| Compound | Symmetry | System | Theory | Remark | Result | experimental value |
|---|---|---|---|---|---|---|
| Ag2Sn3 | P-3m1 | -1% uniaxial strain along [11-20] | GGA-PBE | - | a-axis length 4.673 angstrom; cell parameter along the c axis 6.715 angstrom; mass density 7.536 g cm⁻³; mean nearest-neighbour (NN) spacing 2.911 angstrom; d_min(Sn–first shell) 2.893 angstrom; longest Sn bond length in the first coordination shell 3.667 angstrom | - |
| F5 K3 Ni1 | P4/mbm, #127 | - | PBE+U | - | a-axis length 7.138 angstrom; cell parameter along the c axis 6.298 angstrom | - |
| O12 Pb2 Sn1 Sr2 Ti2 Zr1 | I4mm, #107 | (110) in-plane biaxial strain of -2% | GGA-PBEsol | - | a-axis length 5.635 angstrom; cell parameter along the c axis 15.95 angstrom; mass density 7.131 g cm⁻³; mean nearest-neighbour (NN) spacing 2.081 angstrom; d_min(Ti–first shell) 1.812 angstrom; longest Ti bond length in the first coordination shell 2.029 angstrom | - |
| O4 Si1 Sn1 | Cmmm, #65 | (010) in-plane biaxial strain of +0.5% | GGA-PBEsol | - | a-axis length 6.307 angstrom; lattice constant b 6.430 angstrom; cell parameter along the c axis 2.971 angstrom; mass density 5.810 g cm⁻³; mean nearest-neighbour (NN) spacing 1.847 angstrom; d_min(O–first shell) 1.770 angstrom | - |
| Ni4AlAs3 | P-6m2 | -1.5% uniaxial strain along [0001] | GGA-PBEsol | - | a-axis length 3.628 angstrom; cell parameter along the c axis 9.602 angstrom; mass density 7.380 g cm⁻³; mean nearest-neighbour (NN) spacing 2.379 angstrom; d_min(Ni–first shell) 2.356 angstrom; longest Ni bond length in the first coordination shell 2.468 angstrom | - |
| HfZr5N6 | Cm | - | GGA-PBEsol | - | a-axis length 12.16 angstrom; lattice constant b 3.157 angstrom; cell parameter along the c axis 7.711 angstrom; mass density 8.483 g cm⁻³; mean nearest-neighbour (NN) spacing 2.263 angstrom; angle β between the conventional lattice vectors a and c 108.1 degrees | - |
| O6 Pb2 Sn1 Ti1 | P4/mmm, #123 | under 2 GPa pressure | GGA-PBEsol | - | a-axis length 3.995 angstrom; cell parameter along the c axis 7.939 angstrom; mass density 8.872 g cm⁻³; mean nearest-neighbour (NN) spacing 2.124 angstrom; d_min(O–first shell) 1.911 angstrom; longest O bond length in the first coordination shell 2.059 angstrom | - |
| As1 Cl1 In1 Sc1 | R3m, #160 | under 2 GPa pressure | rev-vdW-DF2 | - | a-axis length 3.943 angstrom; cell parameter along the c axis 24.29 angstrom; mass density 4.114 g cm⁻³; mean nearest-neighbour (NN) spacing 2.601 angstrom; d_min(As–first shell) 2.607 angstrom; longest As bond length in the first coordination shell 2.607 angstrom | - |
| MoReS2Se2 | - | sheet | GGA-PBE | - | a-axis length 3.189 angstrom; lattice constant b 5.651 angstrom; mean nearest-neighbour (NN) spacing 2.438 angstrom; z_max − z_min of the atomic positions 3.424 angstrom; d_min(Re–first shell) 2.372 angstrom; longest Re bond length in the first coordination shell 2.550 angstrom | - |
| As | Cmce | +3% uniaxial strain along [001] | PBE+D3(BJ) | - | a-axis length 3.709 angstrom; lattice constant b 10.81 angstrom; cell parameter along the c axis 4.408 angstrom; mass density 5.632 g cm⁻³; mean nearest-neighbour (NN) spacing 2.491 angstrom; d_min(As–first shell) 2.491 angstrom | As (Cmce): a = 3.65, b = 11, c = 4.47 Å (diffraction, on the paper's own axes); unstrained As (arsenolamprite, Cmce): density = 5.577 g/cm³ (calculated from X-ray cell) |
| VNbO4 | Pmmm | +1.5% biaxial strain in the (001) plane | GGA-PBE | - | a-axis length 3.021 angstrom; lattice constant b 6.790 angstrom; cell parameter along the c axis 6.683 angstrom; mass density 5.036 g cm⁻³; mean nearest-neighbour (NN) spacing 2.004 angstrom; d_min(O–first shell) 1.989 angstrom | - |
| Cd1 Mg3 O6 Zn2 | P3m1, #156 | (0001) in-plane biaxial strain of -1% | GGA-PBE | - | a-axis length 3.310 angstrom; cell parameter along the c axis 16.27 angstrom; mass density 4.433 g cm⁻³; mean nearest-neighbour (NN) spacing 2.005 angstrom; d_min(Cd–first shell) 2.167 angstrom; longest Cd bond length in the first coordination shell 2.249 angstrom | - |
| Fe1 Mn2 O8 V2 | Cmce, #64 | - | PBE+U | - | a-axis length 6.280 angstrom; lattice constant b 11.99 angstrom; cell parameter along the c axis 8.534 angstrom | - |
| Ba2 Ca1 O6 Os1 | Fm-3m, #225 | (111) in-plane biaxial strain of -0.5% | GGA-PBEsol | not the ground state | a-axis length 8.308 angstrom; mass density 6.962 g cm⁻³; mean nearest-neighbour (NN) spacing 2.154 angstrom; d_min(Ba–first shell) 2.931 angstrom; longest Ba bond length in the first coordination shell 2.964 angstrom; out-of-plane strain normal to (111) 0.484 % | unstrained Ba2 Ca1 O6 Os1 (B-site ordered cubic double perovskite, Fm-3m): a = 8.346 Å (powder, 3.5 K, Rietveld refinement) |
| K1 La1 Se6 Zr2 | P4/mmm, #123 | under 3 GPa pressure | GGA-PBEsol | - | a-axis length 5.088 angstrom; cell parameter along the c axis 10.20 angstrom; mass density 5.247 g cm⁻³; mean nearest-neighbour (NN) spacing 2.742 angstrom; d_min(K–first shell) 3.598 angstrom; longest K bond length in the first coordination shell 3.877 angstrom | - |
| Al1 B2 P3 | Cmcm, #63 | under 1.5 GPa pressure | rev-vdW-DF2 | - | a-axis length 3.371 angstrom; lattice constant b 18.29 angstrom; cell parameter along the c axis 6.617 angstrom; mass density 2.305 g cm⁻³; mean nearest-neighbour (NN) spacing 1.912 angstrom; d_min(B–first shell) 1.843 angstrom | - |